Computed values

r2SCAN+rVV10 predicts that the (102) facet of tetragonal copper niobium fluoride CuNbF6 (P4_2/mcm) has an E_vac − E_VBM of 5.95 eV.

r²SCAN gives the (110) facet of cubic manganese telluride MnTe (F-43m) an E_vac − E_VBM of 5.78 eV. In experiments on MnTe (P63mc), the ionisation energy is 5 eV (film, UPS work function plus XPS valence-band maximum).

r²SCAN predicts that the (100) facet of SC16 AsGa (Pa-3) has an E_vac − E_VBM of 4.97 eV. Measurements on AsGa (F-43m) find an ionisation energy of 5.66 eV (single crystal, (100) face, S-passivated surface, not clean, UPS).

r²SCAN predicts that the (110) facet of tetragonal thallium mercury tin sulfide Tl2HgSnS4 (I-42m) has an E_vac − E_VBM of 4.57 eV.

r²SCAN gives the (10-14) facet of rhombohedral B2O6ScY (R-3) an E_vac − E_VBM of 6.65 eV.

r²SCAN predicts that the (011) facet of orthorhombic CNNaS (Pnma) has an E_vac − E_VBM of 6.16 eV.

r²SCAN gives the (11-20) facet of trigonal Ca2MgO8Si2Sr (P-3) an E_vac − E_VBM of 6.30 eV.

r²SCAN predicts that the (010) facet of monoclinic silver phosphide Ag3P11 (Cm) has an E_vac − E_VBM of 5.20 eV.

r2SCAN+rVV10 predicts that the (100) facet of triclinic As2CaP (P-1) has an E_vac − E_VBM of 3.70 eV.

r2SCAN+rVV10 gives the (010) facet of orthorhombic CdCu2S4Si (Pmn2_1) an E_vac − E_VBM of 5.32 eV.

r²SCAN predicts that the (10-10) facet of 2H-CuO2Y has an E_vac − E_VBM of 4.85 eV.

r²SCAN predicts that the (010) facet of orthorhombic magnesium zinc sulfide Mg3ZnS4 (Pmn2_1) has an E_vac − E_VBM of 6.63 eV.

r²SCAN gives the (100) surface of Li2BeCl4 (Pnma) an E_vac − E_VBM of 8.34 eV.

r²SCAN predicts that the (10-11) facet of trigonal As2CaO6 (P-31m) has an E_vac − E_VBM of 7.39 eV.

r²SCAN gives the (100) facet of monoclinic lead titanium oxide PbTi3O7 (P2_1/m) an E_vac − E_VBM of 5.74 eV.

r²SCAN gives the (101) facet of tetragonal copper zirconium selenide Cu4ZrSe4 (I-42m) an E_vac − E_VBM of 4.93 eV.

r²SCAN predicts that the (111) facet of cubic strontium iron hydride Sr2FeH6 (Fm-3m) (spin-restricted) has an E_vac − E_VBM of 2.50 eV.

r²SCAN predicts that the (100) facet of orthorhombic O6Pb2SbSc (Imm2) has an E_vac − E_VBM of 6.11 eV.

r²SCAN gives the (010) facet of double perovskite La2MgO6Ti an E_vac − E_VBM of 5.97 eV.

r2SCAN+rVV10 predicts that the (010) facet of orthorhombic AsGaSe3 (Cmc2_1) has an E_vac − E_VBM of 5.39 eV.

r²SCAN predicts that the (11-28) surface of Ca2ZnGe3 (P63/mmc) has an E_vac − E_VBM of 3.77 eV.

r²SCAN gives the (001) surface of KMgP (P4/nmm) an E_vac − E_VBM of 2.00 eV.

r²SCAN predicts that the (101) facet of tetragonal zinc tin sulfide Zn2SnS4 (I-42m) has an E_vac − E_VBM of 6.60 eV.